First-principles data

With r²SCAN, we obtain for Sr3Rh4Sn4 (I-43m) an interband contribution to ε<sub>2</sub> at 0.5 eV of 81, an interband contribution to ε<sub>2</sub> at 0.75 eV of 39, an interband contribution to ε<sub>2</sub> at 1 eV of 33, an interband contribution to ε<sub>2</sub> at 1.25 eV of 19, an interband contribution to ε<sub>2</sub> at 1.5 eV of 14 and an interband contribution to ε<sub>2</sub> at 2 eV of 12.
With r²SCAN, we obtain for Ni<sub>2</sub>Pd<sub>4</sub>Pt<sub>3</sub> (No. 12) a D(E<sub>F</sub>) of 0.89 per eV per atom.
Calculations on Rb2InSbI6 (R3) with r²SCAN+rVV10 yield an energy above hull (E<sub>hull</sub>) of 83 meV atom⁻¹, a cohesive energy E<sub>c</sub> of 2.51 eV/atom, a calculated density of 4.30 g/cc and a DFT+SOC formation energy of -0.912 eV/atom.
Calculations on NiRu<sub>2</sub>Pt<sub>2</sub> (No. 139) with r²SCAN yield a mean Bader basin volume V<sub>Bader</sub> of Ni of 9.9 Å³, a mean Bader basin volume V<sub>Bader</sub> of Ru of 13.1 Å³ and a mean Bader basin volume V<sub>Bader</sub> of Pt of 16.2 Å³.
Calculations on Ba2Ag3Ga4Sn (P-4m2) with r²SCAN yield a Ba 5p PDOS per atom integrated over occupied states of 6.0, a centre of gravity of the occupied Ba 5p states with respect to the Fermi energy of -13.59 eV, an Ag 4d PDOS per atom integrated over occupied states of 9.8, a centre of gravity of the occupied Ag 4d states with respect to the Fermi energy of -5.08 eV, a Ga 4s PDOS per atom integrated over occupied states of 1.4 and a centre of gravity of the occupied Ga 4s states with respect to the Fermi energy of -5.92 eV.
With r²SCAN, we obtain for TlPb<sub>4</sub>Sb<sub>3</sub>O<sub>13</sub> (No. 160) a shortest Sb–O bond length of 1.95 Å, a shortest Tl–O bond length of 2.24 Å and a shortest Pb–O bond length of 2.27 Å.
With r²SCAN+rVV10, we obtain for CoAuTe<sub>4</sub> (No. 10) a shortest Co–Te bond length of 2.56 Å and a shortest Au–Te bond length of 2.70 Å.
Calculations on BaGa<sub>2</sub>GeSe<sub>6</sub> (No. 1) with r²SCAN+rVV10 yield an elastic constant C<sub>45</sub> of 3.3 GPa, an elastic constant C<sub>46</sub> of 1.3 GPa and an elastic constant C<sub>56</sub> of 2.9 GPa.
With r²SCAN, we obtain for Y<sub>4</sub>C<sub>2</sub>Sb (No. 63) a V<sub>zz</sub> at the C nucleus of -0.50 ×10²¹ V/m², an EFG asymmetry (C) of 0.66, a V<sub>zz</sub> at the Sb nucleus of -11.0 ×10²¹ V/m², an EFG asymmetry (Sb) of 0.12, a magnitude of C<sub>Q</sub>(Sb) of 144 MHz and a highest nuclear quadrupole resonance frequency of antimony of 43.1 MHz.
Calculations on C<sub>6</sub>H<sub>2</sub>ClLi<sub>2</sub>N<sub>9</sub> (No. 1) with r²SCAN with spin–orbit coupling yield a SOC-induced valence-band spin splitting of 0.00 meV and a spin-splitting energy ΔE (CB) of 0.00 meV.
Calculations on Ti2MoPt (P4/mmm) with r²SCAN yield a Ti 3d projected DOS at the Fermi level (states/eV per Ti atom) of 0.44, a Mo 4d projected DOS at the Fermi level (states/eV per Mo atom) of 0.60 and a Pt 5d projected DOS at the Fermi level (states/eV per Pt atom) of 0.18.
Calculations on PrWN3 (R3c) with HSE (remark: 4f levels left out) yield a calculated direct gap E<sub>g</sub>^dir of 2.38 eV, a calculated energy gap including spin-orbit interaction of 1.99 eV and a calculated direct band gap with SOC of 2.23 eV.
With r²SCAN shifted to the HSE06 gap, we obtain for Fr<sub>4</sub>KF<sub>5</sub> (No. 87) a direct absorption edge (α = 1 μm⁻¹) of 6.73 eV, a calculated optical absorption onset relative to E<sub>g</sub> of 0.34 eV, a direct absorption edge (α = 10 μm⁻¹) of 7.79 eV, a direct-transition absorption coefficient α(589 nm) of 0.00 per μm and a photovoltaic efficiency limit of a 0.5 μm film from direct optical transitions of 0.0 %.
Calculations on Sr<sub>2</sub>Bi<sub>2</sub>Se<sub>5</sub> (No. 164) with r²SCAN+rVV10 yield an energy separation ΔE to the next valence band of 0.79 eV.
With r²SCAN, we obtain for ordered ScGa<sub>2.5</sub>Al<sub>0.5</sub> (No. 55) a plasma frequency of 5.92 eV, a √⟨v_F²⟩ of 7.69 ×10⁵ m/s, a ρ<sub>0λ</sub> product of 12.0 ×10⁻¹⁶ Ω m², a minimum plasma energy ħω_p of 5.85 eV, a max. plasma freq. of 6.03 eV and an electrical resistivity times electron mean free path (ρ·λ) for transport along the best axis of 11.7 ×10⁻¹⁶ Ω m².
With r²SCAN, we obtain for PuAs (No. 221) a maximum local spin magnetic moment μ<sub>spin</sub> within a sphere of 5.04 μB. When PuAs (Fm-3m) is measured, the ordered moment is 0.75 μB (single crystal, for Pu, neutron diffraction).
Calculations on Ta<sub>2</sub>VRh<sub>9</sub> (No. 123) with r²SCAN yield a formation energy per atom of -0.57 eV/atom.
With r²SCAN, we obtain for V<sub>3</sub>Mo<sub>8</sub> (No. 12) an ε′(633 nm) of -0.27 and an imaginary dielectric function ε<sub>2</sub>(633 nm) of 28.
Calculations on Zr<sub>4</sub>As<sub>3</sub> (No. 220) with r²SCAN yield an ε′(633 nm) of -2.9 and an imaginary dielectric function ε<sub>2</sub>(633 nm) of 18.
Calculations on Na<sub>2</sub>Bi(AsO<sub>4</sub>)(CO<sub>3</sub>) (No. 11) with r²SCAN with spin–orbit coupling yield a SOC-induced valence-band spin splitting of 0.00 meV, a linear-in-k valence-band spin-splitting parameter of 0.00 eV Å, a spin-splitting energy ΔE (CB) of 0.00 meV and a k-linear conduction-band spin-splitting coefficient of 0.00 eV Å.
With r²SCAN+U, we obtain for Li<sub>5</sub>MnO<sub>4</sub> (No. 2) a conduction-band effective mass of 3.70 m_e.
Calculations on MnPt<sub>4</sub>Zn<sub>5</sub> (No. 51) with r²SCAN yield a shortest Pt–Zn bond length of 2.60 Å and a shortest Mn–Zn bond length of 2.67 Å.
Calculations on C<sub>16</sub>H<sub>15</sub>N<sub>3</sub> (No. 2) with r²SCAN+rVV10 yield a hole effective mass at 3° from the normal to the ac plane of 1.9 m_e, an effective hole mass along a direction tilted 2° from the c axis of 2.8 m_e and a hole eff. mass (4° from bc-plane normal) of 24 m_e.
Calculations on LaCdB5O10 (P21/c) with r²SCAN yield a conduction-band density-of-states effective mass of 3.0 m_e, a N<sub>c</sub> at 300 K of 1.3e+20 per cm³, an energy of the next conduction band above the lowest one of 0.00 eV, a hole effective mass m<sub>h</sub>* of 11 m_e, a hole DOS effective mass of 9.5 m_e and a VB effective density of states at 300 K of 7.4e+20 per cm³.
With r²SCAN, we obtain for La<sub>2</sub>MgCu<sub>3</sub>Ge<sub>4</sub> (No. 115) a magnitude of C<sub>Q</sub>(Mg) of 3.03 MHz and a highest nuclear quadrupole resonance frequency of magnesium of 0.909 MHz.
Calculations on K<sub>3</sub>Sb<sub>4</sub>O<sub>10</sub>(BO<sub>3</sub>) (No. 2) with HSE yield a calculated band gap of 3.96 eV.
With r²SCAN+U+rVV10, we obtain for CsTi<sub>2</sub>Cl<sub>7</sub> (No. 11) a V<sub>zz</sub> at the Cs nucleus of -1.19 ×10²¹ V/m², an EFG asymmetry (Cs) of 0.70, a magnitude of C<sub>Q</sub>(Cs) of 0.099 MHz, a highest nuclear quadrupole resonance frequency of cesium of 0.020 MHz, a V<sub>zz</sub> at the Ti nucleus of 6.07 ×10²¹ V/m² and an EFG asymmetry (Ti) of 0.05.
With r²SCAN+rVV10, we obtain for C<sub>6</sub>H<sub>12</sub>Cl<sub>2</sub>HgN<sub>4</sub>O<sub>3</sub> (No. 2) a mean Bader charge on mercury atoms of 0.97 e, a mean Bader charge on carbon atoms of 0.93 e, a mean Bader charge on oxygen atoms of -1.25 e, a mean Bader charge on nitrogen atoms of -1.27 e, a mean Bader charge on hydrogen atoms of 0.28 e and a mean Bader charge on chlorine atoms of -0.55 e.
Calculations on TiMo<sub>2</sub>C<sub>2</sub> (No. 15) with r²SCAN yield a bulk resistivity times mean free path along the axis where the product is largest of 16.2 ×10⁻¹⁶ Ω m².
Calculations on YPd<sub>6</sub>Sn (No. 123) with r²SCAN yield a ratio of absorption cross-section to particle volume for a small sphere suspended in water at wavelengths of 400 to 700 nm of 14 μm²/μm³ and a ratio of absorption cross-section to particle volume for a small sphere suspended in water at wavelengths of 700 to 1350 nm of 3.7 μm²/μm³.
With r²SCAN, we obtain for BaSiF (No. 166) a mean Bader charge on barium atoms of 1.48 e, a mean Bader charge on silicon atoms of -0.62 e and a mean Bader charge on fluorine atoms of -0.86 e.
Calculations on SrLa<sub>4</sub>Zn<sub>5</sub> (No. 123) with r²SCAN yield a D(E<sub>F</sub>) of 0.78 per eV per atom.